compound & symmetry & system & theory & result & experimental value \\
\hline
PdCu₂Te₆ & P2₁/c & - & r²SCAN+rVV10 & crystallographic density D_x 6.59 g cm⁻³; energy relative to the most stable decomposition products 101 meV per atom; cohesive energy per atom 3.13 eV atom⁻¹; Fermi-level density of states 0.34 per eV per atom & - \\
spinel Rh₂CuS₄ & - & (110) face & r2SCAN & surface energy per unit area 0.96 J/m2 & - \\
half-Heusler ScAuSn & F-43m & - & r²SCANh & cell volume per atom 22.4 Å³ per atom & volume = 22.04 Å³/atom (diffraction) \\
Mo₇VBr₁₆Cl₈ & Cm & - & r²SCAN+U+rVV10 & bandgap calculated with spin–orbit coupling (SOC) 1.27 eV & - \\
sodium dititanate & C2/m & - & r2SCAN & ΔE_f -2.86 eV atom⁻¹ & Na2Ti2O5 (orthorhombic): formation enthalpy = -2513.7 kJ/mol (298 K) \\
TaLuN₂ & P6₃/mmc & - & r2SCAN & ΔE_f -1.70 eV atom⁻¹ & - \\
CsLaW2O8 & C2/c & Nb on W's site & the study of a defect (r²SCAN, along one configuration coordinate) & HR factor of the defect 16.6; room-temperature linewidth of the acceptor emission band 0.586 eV & - \\
CaLa2S4 & I-42d & (211) surface & r²SCAN+rVV10 & surface energy per unit area 0.91 J/m2 & - \\